First-principles data

- Cr1 Cs2 I6 Na1 (space group P-3m1): MN15-L net moment 0.30 μB per atom
- SrPtGa2Sn (space group I4mm), at 10 GPa: r²SCAN lattice constant a 4.316 Å, lattice constant c 10.87 Å, density 8.870 g/cm³, mean distance to the nearest neighbour 2.641 Å, mean distance from the Sn site to its 5 nearest neighbours 2.706 Å
- As2 Ba1 O8 V1 (space group C2/m), pressure: 5 GPa: r²SCAN net moment 0.08 μB per atom
- Ca3HfTiO7 (space group I4mm), at 4 GPa: r²SCAN lattice constant a 3.941 Å, lattice constant c 19.59 Å, density 5.005 g/cm³, mean distance to the nearest neighbour 2.057 Å, shortest distance from Ca to its first shell of neighbours 2.187 Å, longest distance from Ca to its first shell of neighbours 2.869 Å
- C16 Al2Cu, uniaxially strained by -1.5% along [100]: PBEsol volume 14.5 Å³ per atom [measured: unstrained Al2Cu (I4/mcm): volume = 14.96 Å³/atom (diffraction)]
- Mg2CdCo2O5 (space group P1): PBE+U net moment 0.00 μB per atom
- HgBeS2 (space group R3m): PBEsol+D3(BJ) volume 18.8 Å³ per atom
- Ag1 Au1 Se4 Si1 Zn1 (space group I-4): PET-MAD-S 1.6 (machine-learned potential) volume 23.9 Å³ per atom
- Ca1 Cu4 In2 Sn1 (space group R-3m), keeping the CaPd4In2Sn lattice: HSE06 computed band gap 0.00 eV
- Ba1 La5 S8 (space group I-4): PBEsol density of states within about 0.4 eV of the Fermi level 0.575 states/eV per atom, shear modulus (Hill average) 38.73 GPa, Young's modulus (Hill average) 99.55 GPa, elastic constant C11 136.6 GPa, elastic constant C12 47.84 GPa, elastic constant C13 45.60 GPa
- Mo2ReSnS8 (space group Amm2): rVV10 energy of formation -0.52 eV per atom
- C5 Hf4 Nb1 (space group I4/m): r²SCAN density of states within about 0.2 eV of the Fermi level 0.181 states/eV per atom
- Ca1 Nb2 Se6 (space group C2/m): PBEsol (remark: without LO-TO splitting) top optical phonon 295 cm⁻¹
- Mo1 O2 (space group C2/m): OFR2 net moment 0.67 μB per atom
- gupeiite (Fe3Si), uniaxially strained by -4.5% along [111]: r²SCAN (remark: doubtful) volume 10.8 Å³ per atom [measured: unstrained Fe3Si (Fm-3m): volume = 11.24 Å³/atom (diffraction)]
- N (space group Immm): HSE06+BSE binding energy of the lowest direct exciton 6.398 eV, energy of the lowest bright exciton 7.638 eV, refractive index at 589 nm with excitons 1.397 [measured: N2 (solid): refractive index = 1.22 (4 K)]